Th5Sn3 (P63/mcm): theory against experiment

Lattice constant c
- calculated, DFT-r2SCAN: 6.482 Å
- experiment: 6.477 Å (diffraction)

Volume
- calculated, DFT-PBEsol: 29.93 Å³/atom
- calculated, DFT-r2SCAN: 31.29 Å³/atom
- calculated, r²SCAN+rVV10: 30.88 Å³/atom
- calculated, SevenNet-l3i5 (machine-learned potential): 31.09 Å³/atom
- calculated, PET-OMat-S (machine-learned potential): 31.27 Å³/atom
- calculated, DFT-PBE: 31.16 Å³/atom
- experiment: 30.53 Å³/atom (diffraction)

Lattice constant a
- calculated, DFT-r2SCAN: 9.451 Å
- experiment: 9.332 Å (diffraction)

Formation energy
- calculated, DFT-PBEsol: -0.511 eV/atom
- calculated, PET-OMat-S (machine-learned potential): -0.482 eV/atom
- calculated, DFT-r2SCAN: -0.557 eV/atom
- calculated, SevenNet-l3i5 (machine-learned potential): -0.487 eV/atom
- calculated, DFT-PBE: -0.484 eV/atom
- calculated, r²SCAN+rVV10: -0.569 eV/atom
- experiment: -510.4 kJ/mol, or -0.6612 eV/atom (formation enthalpy, 298 K, direct synthesis calorimetry)